DFT results

Formula & Symmetry & Functional & Volume per atom [Å³/atom] & experimental value \\
\hline
CaZn$_2$Si$_2$ & I4/mmm & DFT (PBEsol) & 17.5 & - \\
strontium titanium trioxide & R3m & hybrid DFT (HSE06) & 11.9 & SrTiO3 (Pm-3m): volume = 11.91 Å³/atom (diffraction) \\
Ti$_5$WRu$_6$ & Immm & DFT (r2SCAN) & 14.5 & - \\
CaMg$_2$Cu$_2$ & I4/mmm & PET-MAD-S 1.6 (machine-learned potential) & 20.4 & - \\
LaYO$_2$ & R$\bar{3}$m & r2SCAN+D3(BJ)-ATM & 20.8 & - \\
Ti4GaAlN2 & P-6m2 & DFT (r2SCAN) & 13.0 & - \\
Ba$_2$Sr$_2$PdAu$_3$ & Pmm2 & DFT (r2SCAN) & 31.0 & - \\
GaIn$_3$AlN$_5$ & Imm2 & DFT (r2SCAN) & 13.6 & - \\
CuBiS$_2$ & Fdd2 & DFT (PBEsol) & 21.2 & CuBiS2 (Pnma): volume = 21.81 Å³/atom (diffraction) \\
distrontium silicate & P2$_1$/m & DFT (r2SCAN) & 14.8 & - \\
cerium diphosphide & P2$_1$/c & DFT (PBEsol) & 19.6 & - \\
Mn$_3$Sb$_2$ & R$\bar{3}$m & SevenNet-l3i5 (machine-learned potential) & 15.4 & - \\
SrMgZnF6 & P312 & LDA+U & 13.2 & - \\
Rb3TcO4 & I-42m & MACE-MPA-0 (machine-learned potential) & 22.3 & - \\
ScNi$_2$Al$_2$ & P4/nmm & SevenNet-0 (machine-learned potential) & 15.1 & - \\
Sb3Te2 & C2/m & DFT (PBEsol) & 30.5 & - \\
Ru$_5$Ir & P$\bar{6}$2m & DFT (r2SCAN) & 13.6 & - \\
YLuH$_2$O$_2$S$_2$ & Pm & SevenNet-l3i5 (machine-learned potential) & 15.3 & - \\
CsRbCa$_2$As$_2$ & P4mm & hybrid DFT (HSE06) & 36.4 & - \\
HgZn$_4$S$_4$Se & Imm2 & Stillinger-Weber (force field) & 21.5 & - \\
MgAg$_2$TiSe$_4$ & I$\bar{4}$ & DFT (PBEsol) & 25.3 & - \\
Mn$_2$Fe$_5$Co & I4mm & MEAM (force field) & 11.7 & - \\
MoPt$_4$ & I4/m & PET-MAD-S 1.6 (machine-learned potential) & 15.2 & - \\
pyrite-type ruthenium diselenide & - & DFT (PBEsol) & 17.3 & volume = 17.42 Å³/atom (diffraction) \\